1. Hf₂SnPbO₆ (#123): MACE-MPA-0 (machine-learned potential) (remark: without LO-TO splitting) highest phonon wavenumber at q = 0 (without LO–TO splitting) 747 cm^-1
2. In₃NPSb (#156): LAK DOS near EF (about ±0.2 eV) 0.170 states/eV per atom
3. In4PAs2Sb (Cm), -2.25% biaxial strain in the (001) plane: DFT (PBEsol) cell parameter a 14.06 Å, unit-cell edge length b 4.234 Å, c 7.643 Å, mass per unit volume 5.628 g/cm3, average nearest-neighbour interatomic distance 2.590 Å, shortest Sb–X distance (X in the first shell) 2.735 Å
4. In₂BAlN₄ (#82): DFT (PBEsol) cell parameter a 4.564 Å, c 8.535 Å, mass per unit volume 6.042 g/cm3, average nearest-neighbour interatomic distance 1.783 Å, shortest In–X distance (X in the first shell) 2.147 Å, longest In–X distance (X = first-shell neighbor) 2.191 Å
5. AlIn₄P₅ (#8): PET-OMAD-S (machine-learned potential) formation enthalpy -0.27 eV atom⁻¹
6. NbZrN₂ (#187), +3.6% strain applied along the [112̄0] axis: DFT (PBE) c 5.538 Å, mass per unit volume 7.603 g/cm3, average nearest-neighbour interatomic distance 2.219 Å, shortest Zr–X distance (X in the first shell) 2.278 Å, longest Zr–X distance (X = first-shell neighbor) 2.315 Å, mean lateral strain ε_lat -0.817 %
7. InBPSb (#25): SCAN (remark: doubtful: it includes the strain energy of another functional's geometry) formation enthalpy 0.15 eV atom⁻¹
8. AlInN₂ (#166): DFT (PBEsol) calculated min. direct gap 2.279 eV; vs lab value: Al0.5In0.5N (alloy, wurtzite, P63mc): optical gap 2.56 eV (film, sputtered on sapphire, degenerate n-type 10^20-10^21 cm-3, Burstein-Moss shifted)
9. Sn₂RbCsBr₆ (#123), under biaxial strain of +3% in the (100) plane: r2SCAN meta-GGA mean in-plane normal stress in the tension-positive convention 1.381 GPa
10. Si2GeSn (P3m1), +1% biaxial strain in the (0001) plane: DFT (PBE) (remark: without LO-TO splitting) highest phonon wavenumber at q = 0 (without LO–TO splitting) 366 cm^-1
11. PbHfO₃ (lead hafnate) (#87): r²SCANh calculated min. direct gap 3.539 eV; vs lab value: PbHfO3 (perovskite, Pbam): band gap 3.4 eV (optical measurement)
12. Pb4Mg4S7Se (Cm): PET-OMat-S (machine-learned potential) formation enthalpy -0.89 eV atom⁻¹
13. Fe3Pb (Fm-3m): r2SCAN meta-GGA net spin moment 2.00 μB/atom
14. Hf₂SrBaO₆ (#123), applied [110]–[001] shear of +4.5%: DFT (PBE) (remark: doubtful: the result may have an error that comes from the set-up or the analysis) electron effective mass m* 0.48 m_0
15. SnGeSi₆O₁₆ (#5), under biaxial strain of +2% in the (010) plane, other dimensions fixed: DFT (PBE) (remark: doubtful) hole effective mass (harmonic mean over directions) 3.323 m_0
16. Pb₂ZrTiO₆ (PZT 50/50) (#87), under biaxial strain of +1.5% in the (001) plane: DFT (PBE) mean atomic volume 13.7 Å³ per atom
17. Ni₂AsBi (#187), under biaxial strain of +0.75% in the (0001) plane: DFT (PBEsol) mean atomic volume 16.4 Å³ per atom
18. BiTh₂N₂ (#139), pressurized to 2 GPa: DFT-LDA DOS near EF (about ±0.2 eV) 0.172 states/eV per atom
19. TiO2 (P6422): DFT-LDA electron effective mass m* 1.11 m_0; vs lab value: TiO2 (anatase, I41/amd): electron mass 1 m_e (single crystal)
20. Li2ZrMoO6 (R3), at 2.5 GPa: PET-OMAD-S (machine-learned potential) mean atomic volume 10.4 Å³ per atom
21. AlZrNbN₃ (#107): HSE06 hybrid DFT calculated electronic band gap 0.00 eV
22. β-silicon nitride, pressurized to 3 GPa: r²SCAN0 calculated electronic band gap 6.97 eV; vs lab value: Si3N4 (amorphous) at ambient pressure: band gap 5.0 eV (298 K)
23. In2AlAs3 (P3m1): DFT (PBE) bulk modulus B0 50 GPa
24. zinc-blende CdTe (F-43m), on the lattice of HgTe: r2SCAN meta-GGA calculated min. direct gap 1.142 eV; vs lab value: unstrained CdTe (zinc blende, F-43m): band gap 1.5 eV
25. alpha-titanium aluminum carbide 312: PET-MAD-S 1.6 (machine-learned potential) mean atomic volume 12.8 Å³ per atom
26. MnVHf (#74), +2% strain applied along the [001] axis: PET-OMat-S (machine-learned potential) mean atomic volume 15.2 Å³ per atom
27. HfAl₂SrO₆ (#123): DFT (PBEsol) (remark: doubtful: it includes the strain energy of another functional's geometry) formation enthalpy -3.05 eV atom⁻¹
28. Al₃Ga₃N₅P (#156), +0.5% strain applied along the [11̄00] axis: DFT (PBE) cell parameter a 3.277 Å, c 16.17 Å, mass per unit volume 4.331 g/cm3, average nearest-neighbour interatomic distance 1.976 Å, shortest P–X distance (X in the first shell) 2.225 Å, longest P–X distance (X = first-shell neighbor) 2.389 Å
29. AlGaPSb (#25): DFT (PBEsol) (remark: doubtful: the gap is so narrow that the bands may be inverted) hole effective mass (harmonic mean over directions) 0.148 m_0
30. ZnSiO₃ (zinc metasilicate) (#12): DFT (PBEsol) (remark: doubtful: it includes the strain energy of another functional's geometry) formation enthalpy -2.13 eV atom⁻¹; vs lab value: ZnSiO3 (phase not stated): formation enthalpy -1263 kJ/mol (298 K)
31. SnNaN (#186), uniaxial strain ∥ [0001]: -3%, transverse dimensions constant: DFT (PBEsol) average nearest-neighbour interatomic distance 2.285 Å, shortest N–X distance (X in the first shell) 2.195 Å, longest N–X distance (X = first-shell neighbor) 2.195 Å
32. L10 NiFe, under biaxial strain of +1% in the (001) plane: EAM (force field) energy relative to the unstrained structure 0.984 meV/atom, mean in-plane normal stress in the tension-positive convention 1.453 GPa